Simulation summary

Ga$_2$SeS, 2D sheet, in-plane strain: -2%, biaxial by DFT (PBEsol) → strain energy 8.361 meV per atom, avg. in-plane σ$_{2D}$ (tension > 0) -2.223 N/m
Sr2TiCrO6 (space group P4/mmm), on the lattice of Sr2ZrCrO6 by DFT (PBEsol) → mean distance to the closest neighbouring atom 2.138 Å, ⟨d⟩ from the Ti site to its 6 NNs 2.002 Å
SbGa$_3$N$_4$ (space group No. 6) by GFN1-xTB (tight binding) → Voigt–Reuss–Hill shear modulus 34.65 GPa, VRH Young's modulus 93.78 GPa, polycrystalline Poisson's ratio ν (Hill average) 0.353, v$_L$ (polycrystal) 5.028 km s⁻¹, v$_t$ (polycrystal) 2.395 km s⁻¹, Debye temperature from elastic constants 338.5 K
In$_6$Se$_7$ (space group No. 11), uniaxial strain ε = +1% along [100] by DFT (PBE) → V/N 27.3 Å³/atom [experimental value: unstrained In6Se7 (P21): volume = 25.55 Å³/atom (diffraction)]
In$_2$PAs (space group No. 160), (11$\bar{2}$0) in-plane biaxial strain of +2.4%, no out-of-plane cell relaxation by DFT (PBE) → average in-plane stress (σ$_{xx}$ + σ$_{yy}$)/2 (tensile > 0) 2.740 GPa
NaCu$_3$O$_2$ (space group No. 166) by DFT (PBEsol) (remark: doubtful) → static k value 8.6
hexagonal MoP, ε$_{biax}$ = +2.4% in the (0001) plane by PET-OMat-S (machine-learned potential) → V/N 15.0 Å³/atom [experimental value: unstrained MoP (P-6m2): volume = 14.35 Å³/atom (diffraction)]
La2CdSnO6 (space group P21/c), +3.6% shear strain between [100] and [010] by PET-MAD-S 1.6 (machine-learned potential) → strain energy 3.147 meV per atom, shear stress component 1.965 GPa
PtNiGeSi (space group Pmc21), -0.5% biaxial strain in the (001) plane by PET-OMat-S (machine-learned potential) → strain energy 0.360 meV per atom, average in-plane stress (σ$_{xx}$ + σ$_{yy}$)/2 (tensile > 0) -0.820 GPa
AlBN$_2$ (space group No. 164), pressure: 2 GPa by PBE+D3(BJ) → lattice parameter a 2.860 Å, length of lattice vector c 12.94 Å, crystallographic density D$_x$ 2.384 g/cm^3, mean distance to the closest neighbouring atom 1.651 Å, shortest center-to-vertex distance in the Al coordination polyhedron 1.651 Å, maximum first-shell Al–neighbour separation r$_{max}$ 1.651 Å
SnGe$_6$SeTe$_6$ (space group No. 8) by DFT (PBE) → E$_f$ -0.13 eV per atom
Ga$_5$InN$_6$ (space group No. 156), ε$_{biax}$ = +1% in the (0001) plane by r2SCAN+rVV10 → hole conductivity effective mass (directional harmonic mean) 0.595 mₑ, strain energy 2.912 meV per atom, average in-plane stress (σ$_{xx}$ + σ$_{yy}$)/2 (tensile > 0) 3.839 GPa
Sr$_2$PbNbO$_6$ (space group No. 225) by DFT (LDA) → E$_f$ -2.60 eV per atom
B2 TiRu (space group Pm-3m), +1.2% uniaxial strain along [110] by PET-OMat-S (machine-learned potential) → softest optical mode frequency at q = 0 (negative if unstable) 206.5 cm⁻¹
MnSiN$_2$ (space group No. 33), ε$_{biax}$ = +2.4% in the (001) plane by DFT (PBEsol) → magnetic moment per atom 0.00 μB per atom
WNbS$_4$ (space group No. 187), with the lattice vectors of WReS$_4$ by DFT (LDA) → mean density of states in a window of roughly ±0.2 eV centred on E$_F$ 0.411 states/eV per atom
VSe (space group No. 194), with the lattice vectors of NiSe by DFT (PBEsol) → mean density of states in a window of roughly ±0.2 eV centred on E$_F$ 1.064 states/eV per atom, spin polarisation near the Fermi level 4.92 %, maximum local spin moment 0.989 μ_B
MoSnCaO₆ (space group P312, #149) by LAK → m$_e$* 0.93 mₑ
Sm2Ru15Co2 (space group R-3m) by DFT (PBE) → V/N 15.7 Å³/atom
MnNBr (space group No. 187), pressure: 3 GPa by rVV10 (remark: not the ground state) → V/N 17.6 Å³/atom
SrMgOS (space group No. 160), pressure: 4 GPa by HSE06@PBE → calculated direct gap E$_g$,dir 3.443 eV
In$_2$PBr, 2D sheet, in-plane strain: +2.4%, biaxial by PET-MAD-S 1.6+D3(BJ) (machine-learned potential) → strain energy 9.064 meV per atom, avg. in-plane σ$_{2D}$ (tension > 0) 2.190 N/m
AgAu$_2$In (space group No. 216) by SevenNet-0 (machine-learned potential) → E$_f$ -0.08 eV per atom
Si2GeSn (space group P3m1), -1.5% biaxial strain in the (0001) plane by DFT (LDA) → V/N 22.4 Å³/atom
LiZn2O3 (space group C2/c), -0.8% uniaxial strain along [010] by DFT (PBEsol) → strain energy 0.171 meV per atom, uniaxial stress σ (positive in tension) -0.847 GPa
Mn$_2$Ir$_3$Au$_3$ (space group No. 115) by PW91 → mean density of states in a window of roughly ±0.2 eV centred on E$_F$ 0.847 states/eV per atom, spin polarisation near the Fermi level 42.36 %, maximum local spin moment 3.696 μ_B
ilmenite NaSbO3 (space group R-3) by DFT (PBE) → calculated E$_g$ 2.90 eV [experimental value: band gap = 3.6 eV (ilmenite)]
WZrS$_3$Se (space group No. 156), ε$_{biax}$ = -2.4% in the (0001) plane by r2SCAN+D3(BJ) → lattice parameter a 3.311 Å, length of lattice vector c 12.55 Å, crystallographic density D$_x$ 6.272 g/cm^3, mean distance to the closest neighbouring atom 2.489 Å, shortest center-to-vertex distance in the Se coordination polyhedron 2.541 Å, maximum first-shell Se–neighbour separation r$_{max}$ 2.541 Å
β-CoAl, with the lattice vectors of CoFe by DFT (r2SCAN) → magnetic moment per atom 0.07 μB per atom
NiO (space group No. 166) by PBE+U → C$_{44}$ 114.3 GPa, maximum local spin moment 1.693 μ_B, polycrystalline Poisson's ratio ν (Hill average) 0.273, v$_L$ (polycrystal) 7.204 km s⁻¹, v$_t$ (polycrystal) 4.027 km s⁻¹, Debye temperature from elastic constants 629.3 K [experimental value: ordered moment = 2 μB (rhombohedral, for Ni, neutron diffraction), Poisson's ratio = 0.28 (single crystal, 298 K, Voigt-Reuss-Hill average of measured pseudocubic elastic constants), longitudinal speed of sound = 6.58 km/s (trigonal, single crystal, 296 K, Hill average from single-crystal constants, ultrasonic pulse), transverse speed of sound = 3.651 km/s (trigonal, single crystal, 296 K, Hill average from single-crystal constants, ultrasonic pulse), Debye temperature = 571.8 K (trigonal, single crystal, 300 K, from elastic constants, ultrasonic pulse)]
ZrSnSe4, sheet, +1.2% uniaxial strain in its plane, at right angles to a shortest lattice vector by SevenNet-0 (machine-learned potential) → strain energy 0.551 meV per atom, in-plane uniaxial stress (+ tensile, − compressive) 0.347 N/m
Y2Ga2AlN5 (space group R3m) by DFT (LDA) → m$_e$* 0.27 mₑ